Simulation summary

We ran HSE on an ultrathin sheet of Hf2Zr2Se3S5 and found that its electron affinity (EA) is 5.01 eV. When Mn2FePtNi4 in Pmm2, orthorhombic (under biaxial strain of +1.5% in the (010) plane) is calculated with MACE-MPA-0 (machine-learned potential), the atomic volume is 12.4 A^3/atom. When TiNbCl6 in Fm-3m, cubic (external pressure of 4 GPa) is calculated with LAK, the atomic volume is 26.9 A^3/atom. When Pt3Zn5 in Pmm2, orthorhombic (under biaxial strain of -0.75% in the (001) plane) is calculated with GGA-PBE, the density of states N(E) averaged over approximately EF ± 0.2 eV is 0.325 states/eV per atom, the strain energy Es is 1.189 meV/atom and the mean in-plane stress σ∥ (positive = tensile) is -1.527 GPa. When K3V2F9 in P-62c, hexagonal is calculated with r²SCAN, the magnetic moment per atom is 0.29 μB per atom. When ZrS2 (zirconium(IV) sulfide) in P21/c, monoclinic (+1.5% [001] uniaxial strain, lateral dimensions fixed) is calculated with GGA-PBEsol, the average electron effective mass is 0.55 m_0. When ZnSnPSb in I212121, orthorhombic is calculated with MACE-MPA-0+D3(BJ) (machine-learned potential), the modulus of rigidity (Hill average) is 19.68 GPa, the Hill Young's modulus EH is 53.45 GPa, the ν (Hill average) is 0.358, the polycrystalline P-wave velocity is 4.091 km s⁻¹, the transverse acoustic velocity vT in polycrystalline form is 1.925 km s⁻¹ and the Debye temperature derived from elastic moduli is 216.8 K. When Hf3Nb3C2N4 in Cm is calculated with PET-OMat-S (machine-learned potential), the K0 is 261 GPa. We ran PET-OMAD-S (machine-learned potential) on Na3HfF8 in Cmcm, orthorhombic and found that its atomic volume is 15.6 A^3/atom. We ran LDA on K2TaNbO6 in P4mm and found that its calculated smallest valence-to-conduction band gap at the same k-point is 1.807 eV. We ran GGA-PBE on ScGaO3 in C2/m, monoclinic (-3% [100] uniaxial strain) and found that its average electron effective mass is 0.45 m_0. We ran LDA on BaPbHf2O6 in P4/mmm (-2% biaxial strain in the (001) plane) and found that its lattice parameter a is 4.003 angstrom, its c is 8.251 angstrom, its ρ is 10.02 g cm⁻³, its avg. NN distance rNN is 2.179 angstrom, its shortest bond length from Hf to its first coordination sphere is 2.001 angstrom and its first-shell Hf bond distance (max.) is 2.082 angstrom. We ran HSE06@PBE on an ultrathin sheet of GeYSbSe4 and found that its IP is 6.07 eV. We ran GGA-PBE on Au4Pb2P3Sb in Cm, monoclinic (-2% [100] uniaxial strain) and found that its density of states N(E) averaged over approximately EF ± 0.2 eV is 0.345 states/eV per atom. When InGaSeTe in Ima2, orthorhombic (under biaxial strain of -0.75% in the (001) plane) is calculated with GGA-PBE, the lattice parameter a is 6.541 angstrom, the unit cell dimension b is 8.379 angstrom, the c is 8.456 angstrom, the ρ is 5.606 g cm⁻³, the avg. NN distance rNN is 2.719 angstrom and the shortest bond length from Te to its first coordination sphere is 2.678 angstrom. When an ultrathin sheet of InGaSSe (-1% equibiaxial in-plane strain) is calculated with LDA, the average electron effective mass is 0.19 m_0. We ran GGA-PBE on PbSnO3 (lead metastannate) in P4mm, tetragonal and found that its calculated smallest valence-to-conduction band gap at the same k-point is 1.717 eV. In experiments on PbSnO3 (Fd-3m), the band gap is 2.8 eV (powder, UV-vis diffuse reflectance). When B2PN in P-4m2, tetragonal (under biaxial strain of -0.8% in the (001) plane) is calculated with GFN1-xTB (tight binding) (remark: doubtful), the average electron effective mass is 0.62 m_0. When BaFe2PbO6 in P4/mmm, tetragonal is calculated with GGA-PBEsol, the formation energy from the elements is -1.63 eV atom⁻¹. When K2LiMnF6 in Fm-3m, cubic is calculated with GGA-PBEsol, the atomic volume is 12.7 A^3/atom. We ran MS2 on B1 hafnium mononitride and found that its density of states N(E) averaged over approximately EF ± 0.2 eV is 0.296 states/eV per atom and its mean Fermi speed is 11.13 10⁵ m/s. We ran GGA-PBE on TiGeSi in F222 (-2% uniaxial strain along [001]) and found that its density of states N(E) averaged over approximately EF ± 0.2 eV is 0.348 states/eV per atom, its strain energy Es is 6.676 meV/atom and its uniaxial stress σ (positive in tension) is -6.955 GPa. We ran GGA-PBE on C40 tantalum disilicide and found that its atomic volume is 14.7 A^3/atom. In the lab, TaSi2 (P6422) shows a volume of 14.47 Å³/atom (diffraction). When Sn3GeO8 in P2, monoclinic (+2% [010] uniaxial strain) is calculated with GGA-PBE, the atomic volume is 12.0 A^3/atom.